Computed values

We ran MACE-MPA-0 (machine-learned potential) on MoNb2Si6 (space group C222, No. 21) and found that its formation energy from the elements is -0.54 eV per atom. We ran WC on AlRuLa2O6 (space group P4/mmm, No. 123) (remark: doubtful: it includes the strain energy of another functional's geometry) and found that its formation energy from the elements is -2.71 eV per atom. When ReMoTe4 (space group P-6m2, No. 187) is calculated with r²SCAN (remark: doubtful: it includes the strain energy of another functional's geometry), the formation energy from the elements is -0.05 eV per atom. When CdZn4S5 (space group R3m) is calculated with PBEsol, the formation energy from the elements is -0.76 eV per atom. We ran PBE on MnMg4Ca (space group P-6m2, No. 187) and found that its formation energy from the elements is 0.20 eV per atom. When Ta3ZrC4 (space group Pmm2, No. 25) is calculated with r²SCAN (remark: doubtful: it includes the strain energy of another functional's geometry), the formation energy from the elements is -0.26 eV per atom. As measured, GeBi4Te7 (P-3m1) has a formation enthalpy of -191 kJ/mol (quantitative DTA). When GeBi4Te7 (space group P-3m1, No. 164) is calculated with vdW-DF-cx (remark: doubtful: it includes the strain energy of another functional's geometry), the formation energy from the elements is -0.22 eV per atom. We ran PBE on Al6Fe6Zr (space group Immm, No. 71) and found that its formation energy from the elements is -0.40 eV per atom. We ran PET-MAD-S 1.6 (machine-learned potential) on OsPSb (space group Pmn2_1, No. 31) and found that its formation energy from the elements is -0.28 eV per atom. We ran MACE-MPA-0 (machine-learned potential) on orthorhombic Cu3Ba2LaO7 and found that its formation energy from the elements is -1.94 eV per atom. When Li2TbFe9 (space group R-3m) is calculated with PBE, the formation energy from the elements is 0.14 eV per atom. When InPdCd2 (space group F-43m, No. 216) is calculated with r²SCAN, the formation energy from the elements is -0.17 eV per atom.